Calculated properties

- PbAl2TiO6 (lead aluminum titanium oxide) [I-42m]: GGA-PBE (remark: doubtful) harmonic average of the effective mass of holes over crystal directions 0.869 m0
- GeSe (germanium selenide), two-dimensional structure, ε_biax = +0.8% in plane: GGA-PBE CBM depth below vacuum 3.43 eV
- rhombohedral bismuth [R-3m]: GGA-PBE unit cell dimension a 4.584 Å, lattice parameter c 12.12 Å, mass per unit volume 9.443 g/cm3, ⟨dNN⟩ 3.106 Å [experimental value: a = 4.546, c = 11.862 Å (trigonal), density 9.8 g/cm³ (A7, 293 K)]
- HfZrTiN3 (hafnium zirconium titanium nitride) [Imm2], [100] axis strained uniaxially by -0.8%: r²SCAN longest Zr bond length in the first coordination shell 2.297 Å, avg. transverse strain εT 0.199 %
- HfV2C2Si [P3m1], biaxial ε∥ = -3.6%, (0001) plane: LAK density of states within about 0.2 eV of the Fermi energy 0.728 states/eV per atom
- low quartz (silica), biaxial ε∥ = -2%, (0001) plane: non-SCC DFTB (tight binding) volume 11.8 Å³/atom [experimental value: unstrained SiO2 (P3221): volume 12.56 Å³/atom (diffraction)]
- Pd5InAs (palladium indium arsenide) [P4/mmm], biaxial ε∥ = -1.5%, (001) plane: GGA-PBEsol density of states within about 0.2 eV of the Fermi energy 0.146 states/eV per atom, strain energy per atom 6.243 meV/atom, average in-plane stress (tensile positive) -4.058 GPa
- FeCoSi4 (iron cobalt silicide) [R-3m]: PET-OMat-S (machine-learned potential) volume 13.0 Å³/atom
- Ga (gallium) [Cmce]: GGA-PBEsol density of states within about 0.2 eV of the Fermi energy 0.219 states/eV per atom
- Ru3SiGe4 [P3m1]: PBE+SOC density of states within about 0.2 eV of the Fermi energy 0.729 states/eV per atom
- PtNi7Ge7Si [Cm]: r²SCAN volume 13.5 Å³/atom
- Ba3Zr2SnO9 [P-3m1]: rSCAN computed minimum direct energy gap 4.627 eV
- HfZr2TiO8 (hafnium zirconium titanium oxide) [C222], [100] axis strained uniaxially by -3%: rev-vdW-DF2 effective mass of electrons 0.86 m0
- diamond cubic silicon [Fd-3m]: GW (G₀W₀@PBE) computed band gap 1.11 eV [experimental value: band gap 1.09 eV (pure)]
- HfWN2 [P-6m2], +4.5% biaxial strain in the (0001) plane, other dimensions held: r²SCAN ⟨dNN⟩ 2.245 Å, d_min(N–first shell) 2.200 Å, longest N bond length in the first coordination shell 2.597 Å
- SnGe [F-43m], -0.5% uniaxial strain along [111]: GGA-PBE volume 29.9 Å³/atom
- Pb3GeO4 [Cm], 3 GPa: LDA (remark: doubtful) harmonic average of the effective mass of holes over crystal directions 0.600 m0
- Ni3O4 [Fd-3m]: GGA-PBEsol unit cell dimension a 8.009 Å, mass per unit volume 6.208 g/cm3, ⟨dNN⟩ 1.890 Å
- CsCl-type ScRu, [001] axis strained uniaxially by -1.2%: GGA-PBE wavenumber of the lowest-lying optical phonon at the Brillouin zone centre (negative if imaginary) 209.9 cm^-1
- Ca2Y2CBi2 [P-6m2]: GGA-PBEsol mass per unit volume 5.578 g/cm3, ⟨dNN⟩ 2.763 Å, unit cell dimension a 4.370 Å, lattice parameter c 12.38 Å, Bi-site bond length averaged over the 6 nearest neighbours 3.132 Å
- In2AsP [P-4m2]: GGA-PBE heat of formation -0.23 eV atom⁻¹
- BaSn3O4, sheet: HSE (remark: doubtful) E_vac − E_VBM 5.90 eV
- HfSn2Se6, sheet: GGA-PBEsol E_vac − E_VBM 5.82 eV
- HgZnS2 (mercury zinc sulfide) [P3m1]: GW (G₀W₀@PBE) computed band gap 1.09 eV